Calculated properties

HSEsol predicts that Na2SnS3 in C2/m has a volume of 20.7 Å³/atom. a test of r2SCAN+rVV10's magnetic order (no splitting calculated) predicts that MnNb2S4 in C2 has a mean altermagnetic splitting in HSE06 of 0.000 eV. r2SCAN meta-GGA predicts that Y7Mg3H8 in P4/mmm has a volume of 17.1 Å³/atom. r2SCAN meta-GGA predicts that CeNi6Si2 in Cmcm has a density of 7.36 g/cm³, a cohesive energy of 4.98 eV/atom and a states at Fermi level of 0.83 per eV per atom. r2SCAN+U gives Cs2MoBr6 in Fm-3m a calculated band gap of 0.99 eV. r2SCAN+U predicts that γ-cobalt metavanadate in P-1 has a volume of 11.1 Å³/atom. In the lab, CoV2O6 (P-1) shows a volume of 11.04 Å³/atom (diffraction). r2SCANh gives LuAuO2 in R-3m a calculated least direct gap of 3.52 eV, a density of 10.76 g/cm³ and an energy above competing phases of 47 meV/atom. r2SCAN meta-GGA gives Li2Ti3Br8 in P3m1 a bulk modulus of 28 GPa. DFT (PBE) predicts that LiLaPtSn in F-43m has a density of 9.00 g/cm³ and a cohesive energy of 4.47 eV/atom. DFT (PBE) gives Bi8Te5S7 in Pm a magnetic moment of 0.00 μB/atom. r2SCAN meta-GGA predicts that CsYTe2 in P6_3/mmc has an electronic permittivity by r2SCAN of 5.85. HSE06+D3 gives Li2NbSe2Br in R-3m a calculated band gap of 1.35 eV. r2SCAN+rVV10 gives PdICl in P3m1 a density of 5.20 g/cm³, an energy above competing phases of 47 meV/atom and a cohesive energy of 2.85 eV/atom. HSE06 hybrid DFT gives K4CdP2 in R-3m a calculated band gap of 1.44 eV. r2SCAN meta-GGA predicts that BaFeO2F in Pma2 has a magnetic moment of 0.00 μB/atom. r2SCAN meta-GGA predicts that Ba7Mn16P16 in P4/mmm has a volume of 21.6 Å³/atom.